Zn₂GaZr₂N₅ (zinc gallium zirconium nitride) (R3m, #160) by r2SCAN with spin-orbit coupling → r2SCAN spin splitting at the valence band maximum 0.000 meV, Rashba parameter at the VBM (r2SCAN) 0.01 eV Å, conduction-band-edge spin splitting calculated with r²SCAN 0.000 meV, αR (CBM, r2SCAN) 0.04 eV Å, valence-band-edge valley splitting calculated with r²SCAN 0.000 meV
Ag₃PSe₄ (I-42m, #121) by r2SCAN+rVV10 → density 5.64 g cm⁻³, energy relative to the most stable decomposition products 41 meV/atom, cohesion energy 3.09 eV/atom
Cu₂GaBS₄ (Pmn2₁, #31) by r2SCAN, on the structure from r2SCAN, of the electrons alone, at long wavelengths → n_r2SCAN 2.714, birefringence Δn (r2SCAN) 0.122
AuInCl₄ (gold indium chloride) (P2₁/c, #14) by r²SCAN → enthalpy of formation -0.96 eV/atom
RbZnAlF6 (Imma) by r²SCAN → shear modulus of elasticity 35 GPa, elastic modulus (E) 87 GPa
CsAlH2 (Cmcm) by HSE06 → calculated energy gap 1.40 eV
LuOs₂In intermetallic (Fm-3m, #225) by r²SCAN → volume 17.5 Å³/atom
Sr₂FeO₃Cl (P4/nmm, #129) by r²SCAN → volume 15.8 Å³/atom [experiment: volume = 15.72 Å³/atom (diffraction)]
α-PtO₂ (P-3m1, #164) by r2SCAN+D4 → net magnetization 0.00 μB per atom
Li2Cl3 (C2/m) by r²SCAN → enthalpy of formation -1.66 eV/atom
CsNbN₂ (cesium niobium nitride) (Fd-3m, #227) by r2SCAN+rVV10 → volume 21.8 Å³/atom
Ti₃BiN (titanium bismuth nitride) (Cmcm, #63) by r²SCAN → enthalpy of formation -0.92 eV/atom
MgAl₂S₄ (magnesium aluminum sulfide) (R-3m, #166) by an optimally tuned hybrid → calculated energy gap 3.85 eV [experiment: MgAl2S4 (Pnma): band gap = 4.33 eV (single crystal, 13 K, optical absorption)]
InVMoO₇ (indium vanadium molybdenum oxide) (R-3, #148) by r²SCAN → density 3.28 g cm⁻³, energy relative to the most stable decomposition products 38 meV/atom, cohesion energy 5.42 eV/atom
Na₂Ti₃Cl₈ (sodium titanium chloride) (R-3m, #166) by PBE → maximum atomic magnetic moment μ_max 1.39 μB, saturation magnetisation μ_0M_s 0.00 T, abs((N_↑ − N_↓)/(N_↑ + N_↓)) at EF 0.0 %, lowest energy among non-FM spin configurations, referenced to FM -6 meV per magnetic atom
U4Ru7Ge6 (Im-3m) by PBE → maximum atomic magnetic moment μ_max 1.19 μB, saturation magnetisation μ_0M_s 0.17 T, abs((N_↑ − N_↓)/(N_↑ + N_↓)) at EF 57 %, lowest energy among non-FM spin configurations, referenced to FM 18 meV per magnetic atom
TiPdBe (Pnma) by r²SCAN → volume 13.2 Å³/atom
Ca2SnO4 (Pbam) by PBE → net magnetization 0.00 μB per atom
Co2Al3 (P-3m1) by r²SCAN → shear modulus of elasticity 89 GPa, elastic modulus (E) 217 GPa
NiRhF7 (C2221) by r2SCAN+U → density 4.47 g cm⁻³, energy relative to the most stable decomposition products 22 meV/atom
Th2NH3 (P-3m1) by r²SCAN → shear modulus of elasticity 61 GPa, elastic modulus (E) 161 GPa
CoIBr (I2₁2₁2₁, #24) by r2SCANh → maximum atomic magnetic moment μ_max 2.54 μB, saturation magnetisation μ_0M_s 0.00 T, lowest energy among non-FM spin configurations, referenced to FM -30 meV per magnetic atom
Y₂Cu₂SeS₃ (P-1, #2) by r2SCAN+D4 → volume 18.9 Å³/atom
PtAl2MoO6 (Cmmm) by r²SCAN → maximum atomic magnetic moment μ_max 0.47 μB, saturation magnetisation μ_0M_s 0.00 T, abs((N_↑ − N_↓)/(N_↑ + N_↓)) at EF 0.0 %, lowest energy among non-FM spin configurations, referenced to FM -11.3 meV per magnetic atom